First-principles data

LDA predicts that MgZn₃Se₄ [R3m] has a formation energy of -0.8 eV per atom. r2SCAN+SOC gives Li₃MgLa₂Pd₄ [C222] a DOS within ~0.4 eV of EF of 0.399 states/eV per atom. r2SCAN+D3(BJ) predicts that β-GaS [P63/mmc] has a lowest optical phonon frequency at Γ (imaginary shown as negative) of 22.06 cm^-1, a κl,avg (300 K) of 26.62 W/m-K, a κL (⊥ c, 300 K) of 38.94 W/m-K and an isotopically pure lattice thermal conductivity κ_pure at 300 K, averaged over x, y and z of 28.71 W/m-K. In experiments on it, the thermal conductivity is 10 W/(m K) (single crystal, in the basal plane, 295 K, steady-state heat flow). r²SCAN predicts that CsGeAs [P3m1] has a mass per unit volume of 4.955 g/cm³, a mean nearest-neighbour distance of 2.919 angstrom, a length of lattice vector a of 4.025 angstrom, a c-axis lattice parameter of 6.699 angstrom and an average distance from the Cs site to its 6 nearest neighbors of 3.620 angstrom. SG4 predicts that BeZnPb2Sb3P [P1] has a DOS within ~0.2 eV of EF of 0.147 states/eV per atom. HSE gives Gd₃GaO [P4̄m2] a magnetic moment per atom of 0.0 μB per atom. HSE gives CaMg₅La₄ [P2/m] (remark: doubtful: the cell and its end members may not have kept one structure) an energy of mixing ΔE_mix (reference states: Ca₃La₂ and Mg₃La₂, both in space group R3̄m) of -19.56 meV/atom. PET-OMat-S (machine-learned potential) predicts that MnCoNiMg [F-43m] has a Voigt–Reuss–Hill shear modulus of 68.80 GPa, a Hill Young's modulus EH of 173.8 GPa, a C11 of 178.1 GPa, a C12 of 94.74 GPa, a C44 of 96.27 GPa and a Poisson's ratio (Voigt–Reuss–Hill average) of 0.264. rev-vdW-DF2 gives PbSc2S4 [R-3m] a formation energy of -1.6 eV per atom. r2SCAN+rVV10 gives MoPt2S6 [C2/m] a lowest optical phonon frequency at Γ (imaginary shown as negative) of 59.64 cm^-1. GGA-PBEsol gives FeCo4Mn [P6/mmm] (+1.2% uniaxial strain along [0001]) (remark: doubtful) a volume per atom of 11 Å3/atom. HSE predicts that Ga₂Sc₂AlN₅ [R3m] (at 3 gigapascals) has a theoretical electronic band gap of 1.8 eV. HSE predicts that LaZnAl [Imm2] has a volume per atom of 23 Å3/atom. GGA-PBEsol predicts that Ir₂ZnAl [P4/mmm] has a B0 of 243 GPa. LDA predicts that MgYPd2 [P4/mmm] has a volume per atom of 18 Å3/atom. r²SCAN predicts that V₃MoRu₂ [P4/mmm] has an intrinsic resistivity at 300 K of 51 uOhm cm.